[PBE+D3(BJ)] Sc₂Te₃ (R3̄m, rhombohedral): elastic constant C33 = 55.01 GPa, elastic constant C44 = 17.89 GPa, Poisson's ratio (Hill average) = 0.231, longitudinal speed of sound in a polycrystal = 3.414 km/s, transverse speed of sound in a polycrystal = 2.019 km/s, elastic Debye temperature = 218.2 K
[DFT-PBEsol] Ti₂Al₃C₄ (P6₃/mmc, hexagonal): elastic constant C33 = 345.4 GPa, elastic constant C44 = 168.0 GPa, Poisson's ratio (Hill average) = 0.204, longitudinal speed of sound in a polycrystal = 10.16 km/s, transverse speed of sound in a polycrystal = 6.192 km/s, elastic Debye temperature = 925.8 K
[DFT-PBEsol] hcp Hf (P63/mmc): elastic constant C33 = 205.7 GPa, elastic constant C44 = 51.32 GPa, Poisson's ratio (Hill average) = 0.292, longitudinal speed of sound in a polycrystal = 3.706 km/s, transverse speed of sound in a polycrystal = 2.010 km/s, elastic Debye temperature = 240.0 K [experimental value: C33 = 196.9 GPa (single crystal, 298 K), C44 = 55.7 GPa, Poisson's ratio = 0.289 (hcp), longitudinal speed of sound = 3671 m/s (hcp, 293 K), transverse speed of sound = 2 km/s (hcp), Debye temperature = 252 K (compiled low-temperature limit)]
[DFT-PBE] ZnSe (P6₃mc, hexagonal), same cell size and shape as ZnS: elastic constant C33 = 171.9 GPa, elastic constant C44 = 18.64 GPa
[DFT-PBE] ordered Si₀.₅Ge₀.₅ (P3̄m1, trigonal): elastic constant C33 = 170.7 GPa, elastic constant C44 = 47.04 GPa, Poisson's ratio (Hill average) = 0.198, Vickers hardness (empirical estimate) = 8.409 GPa, longitudinal speed of sound in a polycrystal = 6.249 km/s, transverse speed of sound in a polycrystal = 3.835 km/s
[DFT (r2SCAN)] InAl₂As₂Sb (P3m1, trigonal): elastic constant C33 = 126.0 GPa, elastic constant C44 = 28.99 GPa, Poisson's ratio (Hill average) = 0.266, Vickers hardness (empirical estimate) = 5.048 GPa, longitudinal speed of sound in a polycrystal = 4.792 km/s, transverse speed of sound in a polycrystal = 2.705 km/s
[rVV10] SnWS₂Se₂ (P3m1, trigonal): elastic constant C33 = 43.85 GPa, elastic constant C44 = 11.03 GPa, Poisson's ratio (Hill average) = 0.266
[PW91] wurtzite BP: elastic constant C33 = 434.0 GPa, elastic constant C44 = 129.1 GPa